Computed values

In the lab, TaNO (P21/c) shows a band gap of 2.5 eV (approximate value). With HSE, we obtain for β-TaNO a calculated bandgap energy of 3.10 eV.
Calculations on Zn2In7 (P-31m, no. 162) with HSE12s yield a calculated bandgap energy of 0.00 eV.
With rVV10, we obtain for HfZrSe2Te2 (P2/m, no. 10) a calculated bandgap energy of 0.00 eV.
Calculations on CdPb3SSe3 (Imm2, no. 44) ((001) biaxial strain, ε = +1%) with mTASK yield a calculated bandgap energy of 1.75 eV.
With LDA, we obtain for Zn3Mg2Se4Te (R3m, no. 160) a calculated bandgap energy of 0.40 eV.
With LDA, we obtain for BiInY2O7 (Ama2, no. 40) a calculated bandgap energy of 1.47 eV.
Calculations on IrSF (P3m1, no. 156) with DD-RSH-CAM yield a calculated bandgap energy of 2.50 eV.
With r²SCAN+rVV10, we obtain for AlNi4Sc (Cmmm, no. 65) a calculated bandgap energy of 0.00 eV.
Experimentally, Li3N (P6/mmm) has a band gap of 2.2 eV (300 K). With r²SCAN0, we obtain for trilithium nitride (Li3N) (Pm-3m, no. 221) a calculated bandgap energy of 2.60 eV.
With GLLB-SC, we obtain for BeMgSi2As4 (I-4, no. 82) a calculated bandgap energy of 2.07 eV.
With HSE06+D3(BJ), we obtain for CdI2-type SiS2 (P-3m1) (at 3 GPa) a calculated bandgap energy of 2.12 eV.
Experimentally, CdHgC4N4S4 (I-4) has a band gap of 3.27 eV. Calculations on CdHgC4N4S4 (I-4, no. 82) with HSE yield a calculated bandgap energy of 3.60 eV.